DFT results

| Crystal | Symmetry | Functional | Volume [A^3/atom] | expt. |
|---|---|---|---|---|
| CuBe2GaTe4 | I-4, No. 82 | HSE | 24.8 | - |
| V6Mo5Fe | Immm | r²SCAN | 14.0 | - |
| cobalt ditelluride | P-3m1, No. 164 | r²SCAN+rVV10 | 22.5 | CoTe2 (Pnnm): volume = 21.60 Å³/atom (diffraction) |
| Hg2SeS | P3221, No. 154 | r²SCAN | 26.7 | - |
| VSbO4 | Pbcn | r²SCAN+rVV10 | 13.1 | - |
| LaZnSbO | P4/nmm, No. 129 | r²SCAN+rVV10 | 21.1 | - |
| Mg2Zn3Te5 | C2, No. 5 | r²SCAN | 30.6 | - |
| MgGa2GeN4 | I-42m, No. 121 | HSE | 11.5 | - |
| Na2ZnSnO4 | Pc, No. 7 | r²SCAN | 14.5 | - |
| Hf4NbGe4 | Pnma | r²SCAN | 18.1 | - |
| filled skutterudite LaFe4As12 | Im-3 | r²SCAN | 16.9 | - |
| Mg2CdWO6 | R3, No. 146 | r²SCAN | 11.3 | - |